Simulation summary

- spinel CrLiGeO4 [No. 74]: r2SCAN+U+rVV10 cell volume per atom 10 Å^3/atom
- orthorhombic Al6Fe5 [No. 71]: r²SCAN transport spin polarisation Pt (negative for minority spin) 0.00 %, lowest Drude plasma frequency in any crystal direction 1.61 eV, maximum plasma frequency over all directions 2.84 eV, ρλ 29.5 10⁻¹⁶ Ω m², minimum ρλ over the transport axes 18.4 10⁻¹⁶ Ω m², ρλ figure of merit along the least favorable axis 53.3 10⁻¹⁶ Ω m²
- monoclinic AlInO3 [No. 12]: HSE (remark: without LO-TO splitting) highest Γ-point phonon frequency 801 cm⁻¹
- tetragonal ZrOTe [No. 129]: r²SCAN heat of formation -2.4 eV per atom
- InAsS4 [I-4]: HSE06+D3 calculated energy gap 3.0 eV
- hexagonal Zn2Pd3Er [No. 194]: r²SCAN modulus of elasticity in shear 35 GPa, Young's modulus 96 GPa
- DyTl3 [Pm-3m], (111) surface: RPBE (remark: relaxed again to a volume 8% larger than its try's) DFT-RPBE adsorption energy E_ads of H 0.21 eV, ΔE_OH* (RPBE) -1.24 eV, H adsorption energy minus OH adsorption energy (RPBE) 1.44 eV
- orthorhombic TlSm2Te [No. 63]: r2SCAN+rVV10 heat of formation -1.1 eV per atom
- triclinic LiCa7Zr8B16O48 [No. 1]: PBE0 density 3.57 g cm⁻³, ΔE vs. competing phases 40 meV per atom
- rhombohedral Zr3Sc4O12 [No. 148]: r²SCAN density 4.68 g cm⁻³, ΔE vs. competing phases 89 meV per atom, E_coh per atom 7.25 eV per atom
- double perovskite UZnSr2O6: HSE06 with spin-orbit coupling where it matters, at 300 K density of states effective mass for electrons mde with the HSE06 hybrid functional 38.16 m_e
- hexagonal C40 TiSi2, nonmagnetic calculation: r²SCAN heat of formation -0.5 eV per atom [measured: TiSi2 (Fddd): formation enthalpy -170.9 kJ/mol (powder, high-temperature calorimetry)]